First-principles data

[DD-r2SCANH with spin-orbit coupling] PbScIn₉Hf(BO₃)₁₂ (P3, #143): calculated energy band gap = 5.15 eV
[r²SCAN] Fe-Pd compound Fe₅Pd (P6/mmm, #191): calculated energy band gap = 0.00 eV
[r2SCAN+D4] NbO₂Br (Pnma, #62): calculated energy band gap = 2.44 eV
[HSE] magnesium tin selenide Mg₂Sn₃Se₈ (P4₃32, #212): calculated energy band gap = 1.20 eV
[G0W0 with spin-orbit coupling] CsTaF6 (R-3): calculated energy band gap = 11.09 eV
[HSE] Ruddlesden–Popper Sr₄Ti₃O₁₀: calculated energy band gap = 3.38 eV; vs experiment: Sr4Ti3O10 (I4/mmm): band gap = 3.39 eV (film, 49.3 nm, in the basal plane, ellipsometry and reflectivity)
[HSE] Ge₂TeO₆ (P31m, #157): calculated energy band gap = 3.17 eV
[HSE] CuSO3F (C2/m): calculated energy band gap = 3.22 eV
[HSE] Mg4As2Te (Fd-3m): calculated energy band gap = 1.87 eV
[r2SCANh] La₈PdTa₆MoO₃₂ (P1, #1): calculated energy band gap = 1.80 eV
[HSE] NaSn8Ge22MoTe32 (Cm): calculated energy band gap = 0.00 eV
[HSE] silver cadmium bromide Ag₂Cd₃Br₈ (R3̄m, #166): calculated energy band gap = 3.06 eV
[r2SCAN+rVV10] Li-Zn-Ga compound LiZn₄Ga (P2₁/m, #11): calculated energy band gap = 0.00 eV
[DD-RSH-CAM with spin-orbit coupling] SrAl2ThO6 (P4/mmm): calculated energy band gap = 6.55 eV
[r2SCANh] La8Ga16O35Se (C2/m): calculated energy band gap = 3.64 eV
[HSE] ZnTiN2 (Pna21): calculated energy band gap = 3.54 eV
[r2SCANh] Ag₈PbMg₁₆HgGa₆S₃₂ (P4̄2m, #111): calculated energy band gap = 1.51 eV
[HSE] Li2ZnGeSe2S2 (Pmn21): calculated energy band gap = 3.07 eV
[r²SCAN] NaNb₁₂C₉S₆ (P3̄1m, #162): calculated energy band gap = 0.00 eV
[HSE] calcium lead telluride CaPbTe₂ (I4₁/amd, #141): calculated energy band gap = 1.90 eV
[HSE] CuPN2 (I-42d): calculated energy band gap = 3.27 eV
[HSE] Rb2HfO2(O2) (Cmcm): calculated energy band gap = 5.12 eV
[r2SCAN+rVV10] sodium mercury telluride Na₄HgTe₂ (P4/mmm, #123): calculated energy band gap = 1.26 eV
[r²SCAN] ScSbO₃ (P3̄1c, #163): calculated energy band gap = 3.25 eV